Calculated properties

crystal  space group  system  method  remark  result  observed
Ga2Al2N2AsP  P2  +1.5% biaxial strain in the (001) plane, other dimensions held  r2SCAN  doubtful  DOS near E_F (about ±0.2 eV) 0.059 states/eV per atom  -
SiO₂  No. 9  uniaxial strain ∥ [010]: -2.4%  r2SCAN  -  volume per atom 14.6 Å³/atom  unstrained SiO2 (Cc): volume 14.74 Å³/atom (diffraction)
NbWS4  Cm  +2% biaxial strain in the (100) plane, other dimensions held  r2SCAN+D3(BJ)  -  DOS near E_F (about ±0.2 eV) 0.372 states/eV per atom; E_strain 12.49 meV atom⁻¹; ⟨σ_∥⟩ (tension positive) 5.332 GPa  -
Sr₆SiN₂S  No. 123  -  PBEsol  -  Voigt–Reuss–Hill shear modulus 33.33 GPa; aggregate Young's modulus Y (VRH) 81.66 GPa; C11 105.8 GPa; C12 20.67 GPa; C13 20.89 GPa  -
TiFe2Co2Ni7  P-4m2  -  PBEsol  -  volume per atom 10.9 Å³/atom  -
TeSe₅  No. 5  under 4.5 GPa  PBE  -  maximum first-shell bond length around selenium 2.684 Å; volume change -18.83 %  -
Li₂GeMoO₆  No. 148  -  optB88-vdW  -  formation enthalpy -2.13 eV atom⁻¹  -
RbH₈GaN₄  No. 85  -  SevenNet-l3i5+D3(BJ) (machine-learned potential)  -  volume per atom 10.3 Å³/atom  -
1T-PdTe₂  -  (0001)-plane biaxial strain: -0.8%  MACE-MPA-0 (machine-learned potential)  -  volume per atom 25.2 Å³/atom  unstrained PdTe2 (P-3m1): volume 23.90 Å³/atom (113 K, diffraction)
Mn₂Cr₂SrO₈  No. 12  -  PBE+U  -  highest spin moment of any atom 3.240 μB  -
alpha-MoO₃  No. 62  uniaxial strain ∥ [100]: -1%  HSE06@PBE  -  computed smallest valence-to-conduction band gap at the same k-point 4.287 eV  MoO3 (orthorhombic alpha-MoO3, Pnma): smallest direct gap 3.2 eV (nanostructure, diffuse reflectance spectroscopy)
wurtzite InSb  No. 186  under 3 GPa  PBE+D3  -  volume per atom 33.4 Å³/atom  InSb (F-43m) at ambient pressure: volume 34.12 Å³/atom (diffraction)
Sn₂Pb₃Se₂Te₃  No. 107  under 6 GPa  PBE  doubtful  shortest center-to-vertex distance in the Pb coordination polyhedron 2.933 Å  -
Al₂GaBN₄  No. 156  -  SevenNet-0 (machine-learned potential)  -  formation enthalpy -0.92 eV atom⁻¹  -
Ti₃NbC₄  No. 47  ε_biax = +2.4% in the (001) plane, all other strains zero  PBEsol  doubtful: the k-mesh, or the interpolation on it, may be too coarse  DOS near E_F (about ±0.2 eV) 0.258 states/eV per atom  -
rhombohedral Sb  R-3m  -2% biaxial strain in the (0001) plane  PBEsol+D3(BJ)  doubtful  DOS near E_F (about ±0.2 eV) 0.162 states/eV per atom  -
VCsOF₃  No. 55  -  PBE+U  -  formation enthalpy -3.00 eV atom⁻¹  -
ZrHf₂Sr₃O₉  No. 123  (001)-plane biaxial strain: -3%  SevenNet-l3i5 (machine-learned potential)  -  volume per atom 13.7 Å³/atom  -
α-Fe  -  -  MACE-MPA-0 (machine-learned potential)  -  volume per atom 11.9 Å³/atom  volume 11.70 Å³/atom (8 K, diffraction)
Zn₂PdPt  No. 47  (001)-plane biaxial strain: +2%  r2SCAN  doubtful: it includes the strain energy of another functional's geometry  E_strain 5.284 meV atom⁻¹  -
2H-MoTe₂  -  ε_biax = +1.5% in the (0001) plane, all other strains zero  optB88-vdW  -  hole conductivity effective mass (directional harmonic mean) 1.228 m_e; E_strain 6.016 meV atom⁻¹; ⟨σ_∥⟩ (tension positive) 2.188 GPa  -
CrTiZrC  No. 187  -  PBEsol  -  volumetric mass density 5.961 g/cm³; mean nearest-neighbor separation 2.322 Å; lattice parameter along the a axis 3.093 Å; c 13.65 Å; mean Cr-site bond distance (CN = 12) 2.942 Å  -
InSc₂Y₂N₅  No. 8  -  LDA  doubtful: it includes the strain energy of another functional's geometry  E − E(C2/m ordering) -2.714 meV atom⁻¹  -
ZnGeN₂  No. 156  uniaxial strain ∥ [112̄0]: +0.8%  PBE  -  volume per atom 12.0 Å³/atom  unstrained ZnGeN2 (Pna21): volume 11.40 Å³/atom (diffraction)
Sn₂AgPd₅  No. 38  under 5 GPa  PBE  -  computed E_gap 0.00 eV  -
Ag₃Ni  No. 221  keeping the PtAg₃ lattice  PBEsol  -  Poisson's ratio (Hill) 0.369; polycrystalline longitudinal sound velocity 3.586 km s⁻¹; isotropic aggregate V_S 1.634 km s⁻¹; Debye temperature derived from elastic moduli 217.2 K  -
ScInZn₄O₇  No. 194  ε_biax = +3% in the (0001) plane, all other strains zero  r2SCAN  -  effective mass of electrons 0.23 m_e  -
TaSiC₂  No. 186  (0001)-plane biaxial strain: +2.4%  PBEsol  -  lattice strain perpendicular to the (0001) planes -1.816 %  -
SrI2  Pnma  +0.75% uniaxial strain along [100]  PBE  -  maximum first-shell bond length around strontium 3.534 Å; average transverse strain -0.204 %  -
ScTiLa₂O₆  No. 123  -  PBEsol  -  volume per atom 12.5 Å³/atom  -
SnTiPb₂O₆  No. 25  -  r2SCAN  doubtful: it includes the strain energy of another functional's geometry  formation enthalpy -2.13 eV atom⁻¹  -
Sc₂YLaO₆  No. 8  -  vdW-DF-cx  -  hole conductivity effective mass (directional harmonic mean) 1.786 m_e  -